compound; symmetry; case; theory; remark; result; experiment
Al₆CuPt; Pmmm, orthorhombic; substitutional Si on the Al site (site 1 of 3), 1/24 substitution; r²SCAN; -; energy of substitution 0.51 eV; -
hP12-WB2; P63/mmc; Al substituting for B (site 2 of 3), 1 in 32; r²SCAN; -; "cell parameter a 3.044 Å; c-axis lattice parameter 14.01 Å; average of the 3 shortest interatomic distances from the doping site 1.915 Å; per-atom volume change ΔV/V_0 2.566 %"; -
Ba3W2O9; R-3c; -; RS-DDH; -; "calculated largest energy gap near the Fermi level 5.970 eV; calculated E_LUMO − E_HOMO 5.970 eV"; -
Pd₃Co₄; P3m1, trigonal; substitutional Ir on the Co site (site 2 of 8), 12.5% Ir doping; HISS; doubtful: the cells may be in different spin or electronic states, so their differences needn't come from the stated change; "density of states within about 0.4 eV of the Fermi energy 0.377 states/eV per atom; spin polarization P close to the Fermi level -43.63 %; M_tot per cell 16.69 Bohr magnetons; largest atomic spin magnetic moment 2.328 Bohr magnetons"; -
Zr₃SiO; Cmcm, orthorhombic; (100) face, 3.5 Å thick film; HSE12s; -; density of states within about 0.2 eV of the Fermi energy 0.394 states/eV per atom; -
Pt₄PdMn; C2/m, monoclinic; -; HSE06; not the ground state; net magnetization 1.03 μB per atom; -
NbTaV₂O₈; Cmm2, orthorhombic; neutral vacancy on the O sublattice (site 1 of 4), 24-atom cell, chemical potentials of the pure elements; PBEsol; -; defect formation energy 5.75 eV; -
KNaPdAs2; Cmcm; -; HSE06; -; average volume per atom 24.9 Å³/atom; -
ZnAgPS₄; I4̄, tetragonal; (100) face, 8.5 Å thick film; GAM; -; E_vac − E_CBM 3.47 eV; -
CoPdNi2; P4/mmm; Zn substituting for Co, 1 in 8; r2SCAN+rVV10; -; "density of states within about 0.4 eV of the Fermi energy 1.000 states/eV per atom; spin polarization P close to the Fermi level -66.77 %; M_tot per cell 26.38 Bohr magnetons; largest atomic spin magnetic moment 2.062 Bohr magnetons"; -
Ca₅Ge₃H; I4/mcm, tetragonal; neutral vacancy on the H sublattice, 36-atom simulation cell; PBEsol; doubtful: it relaxed to a cell whose proportions differ from the given one's by over 8%; density of states within about 0.4 eV of the Fermi energy 0.486 states/eV per atom; -
CaSnF6; Fm-3m; -; PBEsol; -; calculated bandgap 5.69 eV; -
NbSeTe; R3m, rhombohedral; -; rVV10; -; compression modulus 42 GPa; -
V2Ti2O7; C2/m; -; HSE06; -; net magnetization 0.36 μB per atom; -
Co₅Rh₃Ru₂; P3m1, trigonal; -; WC; -; "density of states within about 0.4 eV of the Fermi energy 1.232 states/eV per atom; spin polarization P close to the Fermi level -10.60 %; largest atomic spin magnetic moment 1.784 Bohr magnetons"; -
Sc₅O₂; P1̄, triclinic; -; LDA; -; density of states within about 0.4 eV of the Fermi energy 1.092 states/eV per atom; -
Na₂H₄AlO₄Cl; P4/nmm, tetragonal; neutral vacancy on the Al sublattice, 48-atom simulation cell; r²SCAN; doubtful: the cell isn't fully relaxed; "calculated largest energy gap near the Fermi level 2.149 eV; calculated E_LUMO − E_HOMO 0.976 eV"; -
Pt₇Co; Fm3̄m, cubic; substitutional Mn on the Co site, 1/4 substitution; r²SCAN; -; "cell parameter a 7.830 Å; average of the 12 shortest interatomic distances from the doping site 2.783 Å; per-atom volume change ΔV/V_0 0.366 %"; -
Co7Al; Fm-3m; -; SCAN+rVV10; -; "density of states within about 0.4 eV of the Fermi energy 0.658 states/eV per atom; spin polarization P close to the Fermi level -40.32 %; largest atomic spin magnetic moment 1.632 Bohr magnetons"; -
In₂GeTe; I4̄2d, tetragonal; -; PBEsol; -; lowest zone-centre optic mode frequency (negative when imaginary) 37.14 1/cm; -
Mn3Sn2; R-3m; (10-11) surface, 4.5 Å film; PBEsol+SOC; "not the ground state; doubtful"; "density of states within about 0.2 eV of the Fermi energy 1.521 states/eV per atom; largest atomic spin magnetic moment 1.333 Bohr magnetons; magnitude of the largest atomic orbital magnetic moment 0.021 Bohr magnetons"; -
PtRhGe; F4̄3m, cubic; (110) face, 4.1 Å thick film; HSE06; -; calculated bandgap 0.00 eV; -
MgO₂; Pa3̄, cubic; -; RS-DDH; -; "calculated largest energy gap near the Fermi level 7.881 eV; calculated E_LUMO − E_HOMO 7.881 eV"; MgO2 (Pa-3): optical gap 4.41 eV (nanostructure, UV-Vis absorption)
NbRh3; Pm-3m; (111) surface, 11.1 Å film; HSE06; -; calculated bandgap 0.00 eV; -